Computed values

formula	symmetry	case	theory	remark	result	observed
VTa2Si6	Fmmm	-	SevenNet-l3i5 (machine-learned potential)	-	Voigt–Reuss–Hill shear modulus 78.41 GPa; Young's modulus E in the Hill approximation 211.5 GPa	-
LaBi2RuO6	R3	-	DFT-LDA	-	density of states within about 0.2 eV of the Fermi energy 0.525 states/eV per atom; spin polarization near E<sub>F</sub> -90.90 %; highest spin moment of any atom 0.739 μB	-
NiBaS<sub>2</sub>	P4/nmm	+2% uniaxial strain along [001]	DFT (PBE)	-	density of states within about 0.2 eV of the Fermi energy 0.504 states/eV per atom; energy relative to the unstrained structure 2.328 meV/atom; uniaxial stress σ (positive in tension) 1.726 GPa	-
Ga<sub>5</sub>InPSb<sub>5</sub>	Pmm2	-	DFT (PBEsol)	-	heat of formation -0.11 eV atom⁻¹	-
GdNa<sub>3</sub>Br<sub>6</sub>	R3	+1.5% uniaxial strain along [0001]	DFT-LDA	-	highest spin moment of any atom 6.900 μB	-
MoHfTi<sub>2</sub>Si<sub>4</sub>	Pmm2	-	PET-OMat-S (machine-learned potential)	-	lowest ω<sub>opt</sub>(Γ) (< 0 if imaginary) 37.73 1/cm	-
Ni<sub>3</sub>Co<sub>3</sub>FeMn	P4mm	+4.5% uniaxial strain along [001]	MEAM (force field)	-	atomic volume 11.4 A^3/atom	-
W<sub>3</sub>MoS<sub>6</sub>Se<sub>2</sub>	Cm	+0.8% uniaxial strain along [001]	r2SCAN meta-GGA	-	calculated E<sub>g</sub>^dir 1.520 eV	-
Cu<sub>2</sub>Co	I4/mmm	+2% biaxial strain in the (110) plane	vdW-DF-cx	-	magnetic moment 0.52 Bohr magnetons per atom	-
FeB-type TiSi	-	-	r2SCAN meta-GGA	-	atomic volume 14.8 A^3/atom	-
L12 Zn<sub>3</sub>Mn	-	-	DFT (PBE)	not the ground state	atomic volume 13.8 A^3/atom	volume 14.38 Å³/atom (diffraction)
Ni4Si3Ge	Pm	+3% uniaxial strain along [100]	DFT (PBE)	-	energy relative to the unstrained structure 4.731 meV/atom; uniaxial stress σ (positive in tension) 2.901 GPa	-
MnNiGeO4	Imma	-	PBE+U	-	magnetic moment 0.00 Bohr magnetons per atom	-
HfZr2Ni3Al3	Amm2	-	DFT (PBE)	-	atomic volume 16.0 A^3/atom	-
BN	Fmm2	-2.4% biaxial strain in the (010) plane	DFT-LDA	-	energy relative to the unstrained structure 38.17 meV/atom; direction-averaged in-plane stress σ<sub>ip</sub> (positive for tension) -31.68 GPa	-
BiSbS<sub>3</sub>	Cm	-	r2SCAN+D3(BJ)	-	atomic volume 25.2 A^3/atom	-
WC-type NbN	P-6m2	-	rev-vdW-DF2	-	lowest ω<sub>opt</sub>(Γ) (< 0 if imaginary) 512.6 1/cm	-
AlIn<sub>4</sub>P<sub>2</sub>Sb<sub>3</sub>	R3m	-	DFT-LDA	-	atomic volume 29.0 A^3/atom	-
SiSn	P63mc	+1% biaxial strain in the (0001) plane, other dimensions held	TPSS	without LO-TO splitting	highest phonon wavenumber at q = 0 (without LO–TO splitting) 334 1/cm	-
α-AlLiO<sub>2</sub>	-	-	SevenNet-l3i5 (machine-learned potential)	-	atomic volume 8.3 A^3/atom	AlLiO2 (P41212): volume 10.43 Å³/atom (345 K, diffraction)
Ga<sub>2</sub>BaO<sub>4</sub>	Cc	-	PBE0@PBE	-	calculated E<sub>g</sub>^dir 5.500 eV	-
HfNb2CN2	P3m1	-	AM05	doubtful: it includes the strain energy of another functional's geometry	heat of formation -1.27 eV atom⁻¹	-
Al<sub>3</sub>CuNi	P3m1	+2.4% shear strain between [1-100] and [0001]	EAM (force field)	-	energy relative to the unstrained structure 0.525 meV/atom; σ<sub>shear</sub> 0.438 GPa	-
Ir2Co3Ni	C2/m	-	SevenNet-0 (machine-learned potential)	-	heat of formation 0.04 eV atom⁻¹	-
Co<sub>7</sub>Ta	P4/mmm	-	DFT (PBEsol)	-	heat of formation -0.08 eV atom⁻¹	-
TiHfSr<sub>2</sub>O<sub>6</sub>	I4/m	-	DFT (PBEsol)	doubtful	m<sub>h</sub>* (harmonic average over directions) 1.783 m_e	-
MgZnSe2	P3m1	P3m1 order with 38% unlike pairs	DFT-LDA	doubtful: it includes the strain energy of another functional's geometry	heat of formation -0.91 eV atom⁻¹	-
SnCdSe2	P4/mmm	+2.4% uniaxial strain along [001]	r2SCAN meta-GGA	-	mean transverse strain ε<sub>trans</sub> -0.402 %	-
B2 AuZn	Pm-3m	at 15 GPa	DFT (PBEsol)	-	a-axis lattice constant 3.039 Å; ρ<sub>calc</sub> 15.52 g/cc; nearest-neighbor distance averaged over all atoms 2.632 Å; minimum first-shell distance around Zn 2.632 Å; maximum distance from Zn to its first-shell neighbors 2.632 Å; relative volume change -7.928 %	AuZn (Pm-3m) at ambient pressure: a = 3.19 Å (diffraction)
L12 Pt<sub>3</sub>Ti	-	+2.4% biaxial strain in the (001) plane	DFT (PBEsol)	without LO-TO splitting	highest phonon wavenumber at q = 0 (without LO–TO splitting) 174 1/cm	-
Pd<sub>2</sub>HoCa	Fm-3m	-1.5% biaxial strain in the (001) plane	DFT (PBEsol)	not the ground state	calculated band-gap energy 0.00 eV	-
ZrTiPd2Si4	Pm	-	DFT-LDA	-	density of states within about 0.2 eV of the Fermi energy 0.314 states/eV per atom	-